We ran PBE on a (110) slab of ZB indium phosphide (10.4 Å thick layer) and found that its electron affinity is 4.09 eV. Experiment gives the (110) surface of InP (F-43m) an electron affinity of 4.4 eV ((110) face, derived from the photoelectric threshold).

We ran PBEsol on the (10-10) surface of Mg2ZnO3 in P-3m1 (7.8 Å film) and found that its electron affinity is 3.95 eV.

We ran LDA on a two-dimensional structure of aluminum chloride in C2/m (3-layer) and found that its electron affinity is 2.36 eV.

We ran HSE06@PBE on a (11-20) slab of Sn2PbSeTe2 in P3m1 (4.4 Å thick layer) and found that its electron affinity is 3.44 eV.

We ran PBEsol on a (11-20) slab of In3PAs2 in P3m1 (6.4 Å thick layer) and found that its electron affinity is 4.59 eV.

When a (110) slab of zinc-blende silicon carbide (15.4 Å film with H-terminated surfaces) is calculated with PBE, the electron affinity is 3.38 eV.

When the (001) surface of Ge2Si in Cmcm (9.9 Å film, hydrogen-capped) is calculated with HSE06@PBE, the electron affinity is 3.64 eV.

We ran HSEsol on a (100) slab of rutile (titanium dioxide) (6.9 Å thick layer) and found that its electron affinity is 5.24 eV. In the lab, TiO2 (rutile, P42/mnm) shows an electron affinity of 3.9 eV (approximate).